Within PET-OMat-S (machine-learned potential), Ta8Ru3Zn in P4/mmm (at 12 GPa) is found to have a volume of 16.0 Å³ per atom.

Within r2SCAN, TaMnRh6 in P4/mmm, No. 123 (remark: doubtful) is found to have a volume of 14.2 Å³ per atom.

h-BN in P63/mmc (-3% biaxial strain in the (0001) plane) was studied in r2SCAN+rVV10, where its volume equals 8.3 Å³ per atom. In the lab, unstrained BN (P63/mmc) shows a volume of 9.04 Å³/atom (diffraction).

Cs2MoF6 in P-3m1, No. 164 was studied in PBEsol, where its volume equals 18.6 Å³ per atom.

Hf2PtS2Se4 in Cm, No. 8 (-2% strain applied along the [001] axis) was studied in r2SCAN+D3(BJ), where its volume equals 23.1 Å³ per atom.

Within PBEsol, MnFe2In3 in Cmmm is found to have a volume of 16.0 Å³ per atom.

Within PBEsol, Ba2Zn7Ga in P-4m2 is found to have a volume of 21.2 Å³ per atom.

NiB4 in R-3m, No. 166 (+0.8% (0001) biaxial strain) was studied in PBEsol, where its volume equals 7.3 Å³ per atom.

Ni3Bi in I4/mmm, No. 139 was studied in OFR2, where its volume equals 13.4 Å³ per atom.

Within SevenNet-l3i5 (machine-learned potential), VNiCoGa in F-43m, No. 216 is found to have a volume of 12.0 Å³ per atom.

Within r2SCAN, ordered BaMg0.5Hg0.5O2 in P2/m, No. 10 is found to have a volume of 23.6 Å³ per atom.

Within PBEsol, GaO in Imm2, No. 44 is found to have a volume of 15.3 Å³ per atom.

Within PBEsol, HfZr2Ni4Ge4 in Immm is found to have a volume of 14.6 Å³ per atom.

AgGaSO in C2, No. 5 was studied in PBEsol (remark: doubtful: a label or description may not fit the structure that was computed), where its volume equals 16.7 Å³ per atom.

RbNa2Au3BiSb in R3m, No. 160 was studied in HSE06, where its volume equals 28.3 Å³ per atom.

Within r2SCAN, Bi4SeTe5 in Imm2 is found to have a volume of 33.2 Å³ per atom.

Within PBEsol, TiNiPt2AlGa in Pmm2, No. 25 (50% unlike-species pairs, Pmm2 ordering) is found to have a volume of 14.0 Å³ per atom.

Within LDA, inverse perovskite Sr3GeO in Pnma, No. 62 (under 6 GPa) is found to have a volume of 22.2 Å³ per atom. Experiment gives Sr3GeO (Pnma) at ambient pressure a volume of 25.73 Å³/atom (diffraction).

ordered Zr2PtZn0.75Hg0.25 in Immm, No. 71 (-1.5% (001) biaxial strain) was studied in PBEsol, where its volume equals 18.0 Å³ per atom.

MnGaGe in P4/nmm, No. 129 (+1.2% (001) biaxial strain) was studied in PBEsol, where its volume equals 14.7 Å³ per atom.

V4Mo3Ru2 in P-3m1, No. 164 was studied in AM05, where its volume equals 13.8 Å³ per atom.

Within rev-vdW-DF2, GeAs2Te4 in R-3m, No. 166 (-1% strain applied along the [11-20] axis) is found to have a volume of 27.7 Å³ per atom.

Within PBEsol, Sc5Bi4S in I4/mmm, No. 139 is found to have a volume of 24.4 Å³ per atom.

NbCo2 in P63/mmc (-0.8% biaxial strain in the (0001) plane) was studied in PET-OMat-S (machine-learned potential), where its volume equals 12.5 Å³ per atom. In the lab, unstrained NbCo2 (Fd-3m) shows a volume of 12.95 Å³/atom (diffraction).